Calculated properties

In₃GaAs₄ (space group R3̄m, No. 166) | MACE-MPA-0 (machine-learned potential) | E_form: 0.0 eV per atom
Ru₆Ga₅P (space group Immm, No. 71) | DFT (PBEsol) | volume per atom: 13 Å³ per atom
InAl₃SbAs₃ (space group P3m1, No. 156), (0001)-plane biaxial strain: -2% | PET-MAD-S 1.6 (machine-learned potential) | volume per atom: 25 Å³ per atom
Si2H2Cl4 (space group P21/c), +1.5% uniaxial strain along [001] | LAK (remark: doubtful) | hole conductivity effective mass (directional harmonic mean): 7.014 m_0
WPd₆Ga (space group P4/mmm, No. 123), (100)-plane biaxial strain: -2% | DFT-LDA | average DOS within approximately ±0.2 eV of the Fermi level: 0.704 states/eV per atom
Tl₃VF₇ (space group Cm, No. 8) | DFT (r2SCAN) | maximum local spin moment: 0.970 μ_B
Nb₄WMo₃ (space group P4/mmm, No. 123) | OFR2 | average DOS within approximately ±0.4 eV of the Fermi level: 0.720 states/eV per atom
VAu2 (space group Cmcm), -1.5% biaxial strain in the (001) plane, other dimensions held | hybrid DFT (HSE06) | total magnetic moment per atom: 0.0 μ_B/atom
In3Ga3NP4As (space group P1), +0.75% biaxial strain in the (010) plane | HLE16 | calculated smallest direct gap: 0.790 eV
SnO (tin(II) oxide) (space group Pmn2₁, No. 31) | r²SCAN+D3(BJ) | hole conductivity effective mass (directional harmonic mean): 0.722 m_0
IrMo₇ (space group Fm3̄m, No. 225) | DFT (PBEsol) | E_form: 0.2 eV per atom
NaYbO₂ (space group R3̄m, No. 166) | HSE06+BSE | refractive index at 589 nm including excitonic effects: 1.944
MoCoGaC (space group P6̄m2, No. 187) | hybrid DFT (HSE06) | calculated E_gap: 0.0 eV
NbV₄Rh₅ (space group P4/mmm, No. 123), -1.2% axial strain in the [100] direction | DFT (PBEsol) | average DOS within approximately ±0.2 eV of the Fermi level: 1.051 states/eV per atom | strain energy per atom: 2.336 meV per atom | tension-positive uniaxial stress: -4.538 GPa
C₆H₈N₈O₈ (space group C2/m, No. 12), at a pressure of 6 GPa | DFT-LDA | electron band mass: 1.24 m_0
Ta5Hf4Ni (space group P4/mmm) | DFT (PBEsol) | average DOS within approximately ±0.2 eV of the Fermi level: 1.206 states/eV per atom
Y₂MnCu₄As₃ (space group P4̄m2, No. 115) | SevenNet-l3i5 (machine-learned potential) | frequency of the lowest Γ-point optical mode (negative values denote imaginary frequencies): 43.80 cm-1
Co5Al (space group P-62m), +1% biaxial strain in the (0001) plane | DFT (PBEsol) | total magnetic moment per atom: 1.1 μ_B/atom
MnB (space group Cmcm), +1.6% biaxial strain in the (010) plane | DFT (PBEsol) | longest Mn–X distance (X = first-shell neighbor): 2.170 angstrom | (010) out-of-plane strain: -0.889 %
Fe₄CoIn₂ (space group R3̄m, No. 166), -0.75% axial strain in the [0001] direction | DFT (r2SCAN) | total magnetic moment per atom: 1.6 μ_B/atom
Ag₂NiSiTe₄ (space group I4̄2m, No. 121) | r²SCAN-L | average DOS within approximately ±0.2 eV of the Fermi level: 0.675 states/eV per atom
Ru₃IrGa₄ (space group R3̄m, No. 166) | SevenNet-l3i5 (machine-learned potential) | E_form: -0.4 eV per atom
VMo₂O₈ (space group P3̄m1, No. 164) | rev-vdW-DF2 | E_form: -2.2 eV per atom
SnI4 (space group I-42m) | HSE06+D3 | calculated E_gap: 3.0 eV [experimental value: SnI4 (Pa-3): optical gap 2.6 eV (film, UV-vis absorption)]